## TiHfSSe3 in P3m1, at 0.5 gigapascals
HSE06 hybrid DFT results
remark: doubtful
calculated band-gap energy: 0.4 eV

## PbMnBr2I2 in C2/m
MACE-MPA-0+D3(BJ) (machine-learned potential) results
incompressibility: 15 GPa

## BaLu2O3 in P-3m1
DFT (PBEsol) results
remark: without LO-TO splitting
highest optical phonon frequency at Γ: 403 cm-1

## Pb2CdSn3Te6 in C2/m
MS0 results
formation energy per atom: -0.3 eV atom⁻¹

## MgAg2SiSe4 in I-42m
PBEsol+D3(BJ)-ATM results
cell volume per atom: 24 Å3/atom

## Pt9Cd2In in P-3m1
PET-OMAD-S (machine-learned potential) results
polycrystalline transverse sound velocity: 1.761 km s⁻¹
Debye temperature from elastic constants: 235.5 K

## B19 VPt in Pmma
RPA@PBEsol results
remark: doubtful: it includes the strain energy of another functional's geometry
formation energy per atom: -0.6 eV atom⁻¹

## ZrGeO4 in Cmmm, -3% isotropic strain within the (001) plane
r2SCAN meta-GGA results
cell volume per atom: 11 Å3/atom
observed: unstrained ZrGeO4 (I41/a): volume = 10.41 Å³/atom (diffraction)

## Cs2N3I in P4/mbm
r²SCAN+D3(BJ) results
ε∞ (isotropic average): 2.865
n∞ (orientational average): 1.693
ne − no: -0.107

## Ti7AlN2 in Fm-3m
SevenNet-0 (machine-learned potential) results
longitudinal acoustic velocity (polycrystalline average): 6.649 km s⁻¹
polycrystalline transverse sound velocity: 3.493 km s⁻¹
Debye temperature from elastic constants: 477.3 K

## FrScTe2 in P63/mmc
SG4 results
formation energy per atom: -1.2 eV atom⁻¹

## AgAs2F12 in P-1
r²SCAN+D3(BJ) results
cell volume per atom: 13 Å3/atom

## Si2CGe in I-42d, -2.25% biaxial strain in the (001) plane
r2SCAN meta-GGA results
cell volume per atom: 14 Å3/atom

## wurtzite LaN
evGW@r²SCAN results
calculated direct band gap: 2.960 eV

## Pt3Pd5 in R-3m
DFT (PBEsol) results
remark: without LO-TO splitting
highest optical phonon frequency at Γ: 238 cm-1

## Ba2SrGa2 in P-3m1
DFT (PBEsol) results
near-Fermi-level density of states (DOS, window half-width ≈ 0.2 eV): 0.767 states/eV per atom
GH: 8.87 GPa
Young's modulus (Voigt–Reuss–Hill average): 23.02 GPa
second-order elastic constant C11: 31.15 GPa
second-order elastic constant C12: 18.83 GPa
second-order elastic constant C13: 9.87 GPa

## RaAlO6I in P312
r²SCAN+D4 results
cell volume per atom: 15 Å3/atom

## LaCu5F8 in I-4m2
r2SCAN meta-GGA results
remark: doubtful: two programs disagree under PBEsol
cell volume per atom: 15 Å3/atom

## HfZr2S2Se4 in P3m1
PET-OMAD-S+D3(BJ) (machine-learned potential) results
second-order elastic constant C44: 23.36 GPa
ν (Hill average): 0.215

## ordered Ni3Te1.5Se0.5 in R3, lattice fixed to that of Pd6Te3Se
r2SCAN meta-GGA results
near-Fermi-level density of states (DOS, window half-width ≈ 0.2 eV): 0.546 states/eV per atom

## LuB2C2 in P4/mbm
MS-B86bl results
formation energy per atom: -0.4 eV atom⁻¹

## chalcopyrite CuInSe2 in I-42d, at 2 gigapascals
r²SCANh results
calculated band-gap energy: 0.7 eV
observed: CuInSe2 (chalcopyrite, I-42d) at ambient pressure: band gap = 1.05 eV

## YAlN2 in P3m1
DFT-LDA results
remark: without LO-TO splitting
highest optical phonon frequency at Γ: 721 cm-1

## NbSi2 in Cmcm
r2SCAN meta-GGA results
remark: doubtful: two programs disagree under PBEsol
unit-cell parameter b: 14.26 Å

## Mg2C in Fm-3m, -1.5% biaxial strain in the (001) plane
SevenNet-0+D3(BJ) (machine-learned potential) results
lowest zone-center optical phonon frequency (negative if imaginary): 350.3 cm-1

## La6Cu3Ni in Amm2, +1% strain applied along the [010] axis
HSE06 hybrid DFT results
calculated band-gap energy: 0.0 eV

## CdCN2 in R-3m
PBEsol+D3(BJ) results
calculated band-gap energy: 2.3 eV

## ordered Sn0.25Ge0.75O in P1
rVV10 results
cell volume per atom: 18 Å3/atom

## In2O3 in P63/mmc, at 4 GPa
LC-ωPBE+SOC results
cell volume per atom: 13 Å3/atom
observed: In2O3 (R-3c) at ambient pressure: volume = 12.61 Å³/atom (diffraction)

## Ti4V4C3N in I4mm
vdW-DF-cx results
calculated band-gap energy: 0.0 eV

## SrZnC2O6 in R-3, -0.75% isotropic strain within the (10-10) plane
DFT (PBEsol) results
ε(0): 12

## wurtzite MgSe, +1.5% strain applied along the [11-20] axis
PBEsol on HSE06 bands with spin–orbit coupling results
direction-averaged μe at 300 K: 287.5 cm2/V·s
longitudinal electron mobility (parallel to stress, 300 K): 300.5 cm2/V·s
average electron mobility perpendicular to the stress at 300 K: 281.0 cm2/V·s
one-third of the trace of the hole mobility tensor at 300 K: 21.73 cm2/V·s
μp (∥ stress, 300 K): 11.70 cm2/V·s
average hole mobility perpendicular to the stress at 300 K: 26.74 cm2/V·s